M-yttrium tantalate, external pressure of 3 GPa / r2SCAN meta-GGA / cell volume per atom 12 Å³ per atom; vs experiment: YTaO4 (P2/c) at ambient pressure: volume = 12.25 Å³/atom (diffraction)
AgInS5Zn3 (space group P1, no. 1), external pressure of 3 GPa / DFT (PBEsol) / cell volume per atom 20 Å³ per atom
Zr2PtSi2 (space group Immm) / HSE12 / cell volume per atom 17 Å³ per atom
F6SrV (space group R-3m, no. 166) / SevenNet-0 (machine-learned potential) / cell volume per atom 13 Å³ per atom
Ge2N2O (space group Cmc2_1, no. 36), +1% [010] uniaxial strain / MACE-MPA-0 (machine-learned potential) / cell volume per atom 14 Å³ per atom; vs experiment: unstrained Ge2N2O (Cmc21): volume = 13.68 Å³/atom (diffraction)
AlCLi (space group F-43m, no. 216) / SCAN / cell volume per atom 10 Å³ per atom
MnTa2V3 (space group R-3m, no. 166) / SG4 / cell volume per atom 14 Å³ per atom
InNTi3 (space group Pm-3m, no. 221), +1.5% [001] uniaxial strain / SCAN / cell volume per atom 15 Å³ per atom
BaTiN2 (space group P4/nmm) / optB88-vdW / cell volume per atom 16 Å³ per atom
GePRu2Sr (space group I4mm, no. 107) / HSE06 hybrid DFT / cell volume per atom 18 Å³ per atom
C-type lutetium pyrosilicate, external pressure of 12 GPa / r2SCAN-L / cell volume per atom 12 Å³ per atom; vs experiment: Lu2Si2O7 (C2/m) at ambient pressure: volume = 12.51 Å³/atom (293 K, diffraction)
PtZr2S3Se3 (space group P3m1) / DFT-LDA / cell volume per atom 21 Å³ per atom